Simulation summary

Crystal	Space group	System	Functional	Atomic volume [Å³ per atom]	observed
Ca3ZnF8	Cmmm	-	DFT-PBE	15.5	-
ordered Hf$_{0.5}$Zr$_{0.5}$Si$_{0.5}$Ge$_{0.5}$O$_{4}$	I$\bar{4}$	-	PET-OMAD-S (machine-learned potential)	10.0	-
Zn$_{2}$CdSe$_{3}$	P6$_{3}$mc	-	DFT (r2SCAN)	24.7	-
OsLiO$_{3}$	R$\bar{3}$c	-	SevenNet-l3i5 (machine-learned potential)	10.1	-
C1b SnPtMn	-	under biaxial strain of -2% in the (111) plane	DFT-PBEsol	18.8	unstrained SnPtMn (F-43m): volume 20.47 Å³/atom (diffraction)
MoZrNa$_{2}$O$_{6}$	R3	-	PET-OMAD-S (machine-learned potential)	12.1	-
hexagonal ZnS	-	-	Stillinger-Weber (force field)	19.7	volume 19.81 Å³/atom (diffraction)
wurtzite CuCl	P63mc	+0.8% uniaxial strain along [1-100]	revPBE	21.7	unstrained CuCl (P63mc): volume 21.25 Å³/atom (diffraction)
TiGeSiO6	P2	-	DFT-PBEsol	16.7	-
GeSi5	C2/m	-1.5% uniaxial strain along [001]	DFT-PBEsol	20.3	-
ordered GaTe$_{0.5}$Se$_{0.5}$	P6$_{3}$mc	-	rev-vdW-DF2	27.9	-
SrPbTi2O6	Fm-3m	-	DFT-PBEsol	12.0	-
TaK$_{2}$SbO$_{6}$	P4/mmm	-	DFT-PBEsol	12.6	-
K2ZnZrO4	F-43m	-	DFT (LDA)	21.1	-
ordered Sn$_{0.75}$Ge$_{0.25}$O$_{2}$	Pmmm	under biaxial strain of -0.5% in the (001) plane	DFT-PBEsol	11.4	-
FeTlF$_{4}$	C2/c	-	PBE+U	16.2	-
ZnSe	Fm$\bar{3}$m	-	PBE+D3(BJ)	18.5	ZnSe (F-43m): volume 22.76 Å³/atom (diffraction)
In$_{4}$CuAu$_{3}$	P2/m	-	DFT-PBEsol	21.0	-
FeNi2	Cmcm	-	MACE-MPA-0 (machine-learned potential)	11.3	-
AgGdCs$_{2}$Cl$_{6}$	Fm$\bar{3}$m	-	PBE+U	32.4	-
InScO3	R32	-	DFT-PBEsol	12.3	-
NbLaPb$_{2}$O$_{6}$	C2/m	-	MACE-MPA-0 (machine-learned potential)	15.9	-
ordered AlAs$_{0.25}$P$_{0.75}$	P$\bar{4}$3m	-	MACE-MPA-0 (machine-learned potential)	21.3	-
Zr$_{2}$Hf$_{4}$CP$_{5}$	Cm	-	DFT-PBE	17.2	-